Simulation summary

We ran HSE06 on BiGaO3 in R3c, #161 and found that its theoretical least direct gap is 4.46 eV. We ran PBEsol on Li2MgNi2 in R-3m, #166 and found that its net moment is 0.0 μB per atom. We ran PBEsol on Nb2Si in P6_222, #180 and found that its energy of formation is -0.6 eV per atom. We ran r2SCAN on ZrTiRh6 in P63/mmc and found that its net moment is 0.0 μB per atom. When B2BeSi2 in P6_3mc, #186 is calculated with HSE06, the theoretical least direct gap is 2.22 eV. We ran HSE06 on Al4F30In4MgNi in P-1, #2 and found that its theoretical band gap is 2.1 eV. When NaPd6Ta in Pmmn, #59 is calculated with r2SCAN, the density is 11.23 g/cm³, the energy above competing phases is 70 meV/atom, the cohesive energy is 4.48 eV/atom and the states at Fermi level is 0.62 per eV per atom. We ran r2SCAN+rVV10 on AsCu12S16Sb3 in Amm2, #38 and found that its density is 4.73 g/cm³, its energy above competing phases is 20 meV/atom, its cohesive energy is 3.75 eV/atom and its states at Fermi level is 0.09 per eV per atom. We ran r2SCAN on Y6Ni3Rh3Bi4Sb2 in Pmm2 and found that its volume is 23 Å³ per atom. When Au5C4Ta6 in R-3m, #166 is calculated with r2SCAN, the volume is 14 Å³ per atom. When a B4C4Nb4Ta3(0 0 1) slab in Immm, #71 is calculated with r2SCAN (remark: on (001), O next to Nb, H to C and Nb), the barrier to splitting gaseous H2O in r2SCAN is 0.09 eV, the barrier to splitting adsorbed H2O in r2SCAN is 0.68 eV and the transition-state energy for splitting H2O in r2SCAN is 0.09 eV. We ran r2SCAN on AlF3 in P-1 and found that its volume is 11 Å³ per atom. In the lab, AlF3 (R-3c) shows a volume of 10.92 Å³/atom (diffraction). When As5Au2Cs2Gd5 in I4/mmm, #139 is calculated with r2SCAN, the volume is 29 Å³ per atom. When B8CdO14Sr in Pm, #6 is calculated with r2SCAN, the density is 4.28 g/cm³, the energy above competing phases is 21 meV/atom and the cohesive energy is 6.44 eV/atom. We ran r2SCAN+U on Ni4O6Si in Pmma, #51 and found that its net moment is 0.0 μB per atom. When V9CoAl2 in P-3c1 is calculated with r2SCAN, the shear modulus is 74 GPa and the Young's modulus is 196 GPa.